First-principles data

AM05 run on cubic GaNbF₆ (gallium niobium fluoride) in Fm3̄m, #225 finished: lowest ω_opt(Γ) (< 0 if imaginary) = 26.67 cm⁻¹
HSE run on tetragonal ordered AlP₀.₈As₀.₂ in I4̄m2, #119, at 2 GPa finished: computed bandgap = 2.16 eV
PET-OMAD-S (machine-learned potential) run on tetragonal Hf₃C₂N in I4/mmm, #139 finished: elastic stiffness constant C44 = 139.4 GPa, Poisson's ratio (Voigt–Reuss–Hill average) = 0.216, longitudinal wave speed cL in a polycrystal = 5.933 km s⁻¹, S-wave velocity of the polycrystalline material = 3.572 km s⁻¹, Debye temperature from elastic constants = 514.4 K
GGA-PBEsol run on MgZnTe2 in P-4m2, 3 + 3 superlattice finished: lattice thermal conductivity (κxx + κyy + κzz)/3 at 300 K = 7.412 W/m·K, basal-plane (⊥ c) lattice thermal conductivity at T = 300 K = 8.211 W/m·K, κL,c(300 K) = 5.815 W/m·K, average lattice thermal conductivity of the isotopically pure crystal at 300 K = 7.617 W/m·K
r²SCAN run on LiFeF6 in R-3 (remark: without LO-TO splitting) finished: maximum zone-center phonon frequency (no LO-TO splitting) = 680 cm⁻¹
r2SCAN+rVV10 run on trigonal V₂HfS₂Se₄ in P3m1, #156 finished: computed bandgap = 0.00 eV
AM05 run on tetragonal intermetallic SrCuPb in I4₁md, #109 finished: E_f = -0.22 eV/atom
GGA-PBEsol run on monoclinic CsNaCdO₂ (cesium sodium cadmium oxide) in C2/m, #12 finished: S-wave velocity of the polycrystalline material = 1.854 km s⁻¹, Debye temperature from elastic constants = 232.6 K
GGA-PBEsol run on tetragonal HfTi₂Pt₄P₄ (hafnium titanium platinum phosphide) in I4̄2m, #121 finished: E_f = -0.78 eV/atom
PET-OMAD-S (machine-learned potential) run on cubic Ni₃Si (nickel silicide) in Pm3̄m, #221, +1% uniaxial strain along [110] (remark: without LO-TO splitting) finished: maximum zone-center phonon frequency (no LO-TO splitting) = 338 cm⁻¹
HSE run on InAl5As3P3 in P3m1 finished: computed bandgap = 1.31 eV
HSE run on tetragonal K₂MgSnTe₄ (potassium magnesium tin telluride) in I4̄2m, #121 finished: E_f = -0.87 eV/atom
r²SCAN run on rhombohedral CuYTe₂ (copper yttrium telluride) in R3m, #160 finished: directionally averaged hole effective mass (harmonic mean) = 0.339 m_0
HISS run on tetragonal HfZrSi (hafnium zirconium silicide) in P4/nmm, #129 finished: lowest ω_opt(Γ) (< 0 if imaginary) = 103.0 cm⁻¹
r²SCAN run on tetragonal Li₂ZnPbO₄ (lithium zinc lead oxide) in I4̄2m, #121, on the lattice of Li2CdPbO4 (remark: doubtful: it relaxed to a cell whose proportions differ from the given one's by over 8%) finished: computed bandgap = 0.55 eV
PET-MAD-S 1.6 (machine-learned potential) run on tetragonal Y₂NbVO₈ (yttrium niobium vanadium oxide) in I4̄m2, #119 finished: lattice thermal conductivity (κxx + κyy + κzz)/3 at 300 K = 4.966 W/m·K, basal-plane (⊥ c) lattice thermal conductivity at T = 300 K = 4.095 W/m·K, κL,c(300 K) = 6.709 W/m·K, average lattice thermal conductivity of the isotopically pure crystal at 300 K = 4.971 W/m·K
r²SCAN run on orthorhombic BiBa₄AsO₈ in Cmmm, #65, -0.75% uniaxial strain along [100] finished: lowest ω_opt(Γ) (< 0 if imaginary) = 12.11 cm⁻¹
vdW-DF3-opt2 run on TiMoN in P4/nmm finished: computed bandgap = 0.00 eV
HSE run on YScCTe in P-6m2 finished: computed bandgap = 0.00 eV
GGA-PBEsol run on zinc-blende InP finished: shear modulus (VRH average) = 32.37 GPa, polycrystalline Young's modulus (Hill) = 83.59 GPa, elastic stiffness constant C11 = 94.55 GPa, elastic stiffness constant C12 = 52.78 GPa, elastic stiffness constant C44 = 43.43 GPa [measured: shear modulus 34 GPa, Young's modulus 89 GPa, C11 102.2 GPa (single crystal, 298 K), C12 57.6 GPa (single crystal, 298 K), C44 46 GPa]
r²SCAN run on tetragonal TaNi₂Si₂ (tantalum nickel silicide) in I4/mmm, #139 finished: lowest ω_opt(Γ) (< 0 if imaginary) = 135.3 cm⁻¹
GGA-PBEsol run on cubic LiScC (lithium scandium carbide) in F4̄3m, #216, +1% uniaxial strain along [111] (remark: doubtful) finished: ε(0) = 18.7
HSE06+D3(BJ) run on orthorhombic CN₂OS₂ in P2₁2₁2₁, #19, at 4 GPa (remark: without LO-TO splitting) finished: maximum zone-center phonon frequency (no LO-TO splitting) = 2294 cm⁻¹
GGA-PBEsol run on CaBi2HfO6 in R3, -1.2% biaxial strain in the (0001) plane finished: lowest ω_opt(Γ) (< 0 if imaginary) = 78.70 cm⁻¹
optB88-vdW run on cubic intermetallic CaLaCd₂ in Fm3̄m, #225, on the lattice of CaLaRh2 finished: computed bandgap = 0.00 eV
GGA-PBEsol run on hexagonal Ti₂Te (titanium telluride) in P6₃/mmc, #194, on the lattice of Pt2Te finished: density of electronic states g(E) within roughly 0.2 eV on either side of the Fermi level = 1.276 states/eV per atom, spin polarization P close to the Fermi level = 0.08 %, largest atomic spin magnetic moment = 0.590 μB
LAK run on cubic intermetallic TiCrNiAl in F4̄3m, #216, +2.4% uniaxial strain along [001] finished: largest atomic spin magnetic moment = 3.737 μB
r²SCAN run on monoclinic ordered CsNaMg₀.₅Zn₀.₅O₂ in C2, #5 finished: average nearest-neighbor distance around Zn (CN = 4) = 2.024 angstrom, average nearest-neighbor distance around Mg (CN = 4) = 2.001 angstrom
r²SCAN run on tetragonal Ga₂MgSiN₄ in I4̄2m, #121 finished: E_f = -0.98 eV/atom
LDA run on tetragonal intermetallic NiZnAl₄ in I4₁/amd, #141 finished: mean atomic volume = 15.6 Å3/atom
r2SCAN+rVV10 run on monoclinic YSc₂In₃S₆ (yttrium scandium indium sulfide) in C2/m, #12 finished: directionally averaged hole effective mass (harmonic mean) = 0.288 m_0
WC run on MnCo in Pmma, +1% biaxial strain in the (001) plane finished: computed bandgap = 0.00 eV